{"compound": "LiBiO2", "space_group": "P21/m", "method": "r2SCAN+D4", "density [g/cm³]": 7.34}
{"compound": "BaSnS2", "space_group": "P21/c", "method": "r²SCAN", "volume [Å³ per atom]": 29.7, "lab value": "volume 28.57 Å³/atom (diffraction)"}
{"compound": "AgCd2InS4", "space_group": "Pmn21", "method": "r²SCAN", "remark": "without LO-TO splitting", "top optical phonon [cm⁻¹]": 319}
{"compound": "NaBr2Cl", "space_group": "P4/mmm", "method": "r2SCAN+rVV10", "net moment [μB per atom]": 0.00}
{"compound": "KCuO", "space_group": "Cmcm", "method": "HSE", "net moment [μB per atom]": 0.00}
{"compound": "Nb4PdSn2Si", "space_group": "I4/mcm", "method": "r²SCAN", "spin polarisation of the current, negative for the minority spin [%]": 0.0, "lowest plasma frequency of any direction [eV]": 1.57, "highest plasma frequency of any direction [eV]": 2.46, "resistivity times mean free path [10⁻¹⁶ Ω m²]": 33.8, "resistivity times mean free path, along the best axis [10⁻¹⁶ Ω m²]": 22.8, "resistivity times mean free path, along the worst axis [10⁻¹⁶ Ω m²]": 44.6}
{"compound": "Tl2GeAs2", "space_group": "Ibam", "method": "r2SCAN+rVV10", "net moment [μB per atom]": 0.00}
{"compound": "Li4Zn3Ge", "space_group": "P-4m2", "method": "r²SCAN", "redness a* less yellowness b*": 22}
{"compound": "RuCu2AlSi", "space_group": "P4/mmm", "method": "r²SCAN", "energy of formation [eV per atom]": -0.35}
{"compound": "boron monosulfide", "space_group": "Pnnm", "method": "r2SCAN+rVV10", "hole mass in the heaviest direction [mₑ]": 1.16, "holes' distance to the next band at their edge [eV]": 0.43, "electrons' least distance to the next band, among the states near their edge [eV]": 0.00, "holes' least distance to the next band, among the states near their edge [eV]": 0.00, "lab value": "BS (R-3m): hole mass 0.93 m_e (in the basal plane, 295 K, micro-ARPES)"}
{"compound": "cubic sodium thioantimonate", "method": "GGA-PBEsol", "energy of formation [eV per atom]": -0.77}
{"compound": "La2SnS4", "space_group": "Cc", "method": "r²SCAN", "electronic permittivity": 8.60}
{"compound": "BaPb2P2", "space_group": "P-3m1", "method": "r²SCAN", "density [g/cm³]": 6.44, "cohesive energy [eV/atom]": 3.52}
{"compound": "LiBa2Bi3", "space_group": "I4mm", "method": "r2SCAN+rVV10", "energy of formation [eV per atom]": -0.86}
{"compound": "LiYPd2As2", "space_group": "P-3m1", "method": "r²SCAN", "density [g/cm³]": 7.31, "states at Fermi level [per eV per atom]": 0.40}
{"compound": "Li7BiO6", "space_group": "R3", "method": "DD-r2SCANH with spin-orbit coupling", "computed band gap [eV]": 5.24}